Ba-Sr-Ag compound Ba₂SrAg₆ [No. 162], Hᵢ⁰, 27-atom simulation cell by PBEsol => DOS within ~0.4 eV of E_F 0.387 states/eV per atom
AuCu3-type Pb₃U by TM (remark: not the ground state) => DOS within ~0.4 eV of E_F 1.991 states/eV per atom, DOS spin polarization near E_F 65.48 %, maximum site-projected spin moment 2.436 μ_B; vs lab value: ordered moment 1.7 μB (for U, roughly)
skutterudite Pt₄SrGe₁₂, Si_{Ge}, doped with 8.33% silicon by r2SCAN => DOS within ~0.4 eV of E_F 0.455 states/eV per atom
Zr-Nb-Cu compound Zr₃NbCu₂ [No. 123], Vac_{Nb}⁰, 24-atom simulation cell by HSE06 => DOS within ~0.4 eV of E_F 0.918 states/eV per atom
La-Pd-Zn compound La₃Pd₄Zn₄ [No. 12], Li_{Pd} (next to 3 La and 6 Zn), 1-in-12 replacement by HSE06 => DOS within ~0.4 eV of E_F 0.468 states/eV per atom
Mg-Pt-Ag compound Mg₄Pt₂Ag [No. 166], Cd_{Ag}, 1-in-4 replacement by r2SCAN+rVV10 => DOS within ~0.4 eV of E_F 0.327 states/eV per atom
scandium manganese sulfide Sc₃MnS₆ [No. 146], La_{Sc} (site 1 of 3), 1-in-9 replacement by HSE06 => DOS within ~0.4 eV of E_F 0.156 states/eV per atom, DOS spin polarization near E_F 98.40 %, total magnetic moment per cell 12 μ_B, maximum site-projected spin moment 4.515 μ_B
Zr6ZnN [P-1], Bi substituting for Zr (13-fold site), 1 in 18 by PBEsol => DOS within ~0.4 eV of E_F 0.818 states/eV per atom
InGa3N2Sb2 [R3m], neutral Sb-on-In antisite, 32-atom cell by r2SCAN => DOS within ~0.4 eV of E_F 0.200 states/eV per atom
Al6NAsSb4 [C2], Bi substituting for Sb (site 1 of 4), 1 in 16 by PBEsol => DOS within ~0.4 eV of E_F 0.191 states/eV per atom
zirconium titanium vanadium nitride ZrTi₂V₂N₅ [No. 166], S_{N} (next to 6 V), 1-in-20 replacement by r2SCAN (remark: doubtful: the cells may be in different spin or electronic states, so their differences needn't come from the stated change) => DOS within ~0.4 eV of E_F 0.401 states/eV per atom
hafnium silicide Hf₂Si [No. 140] by PBEsol => DOS within ~0.4 eV of E_F 0.467 states/eV per atom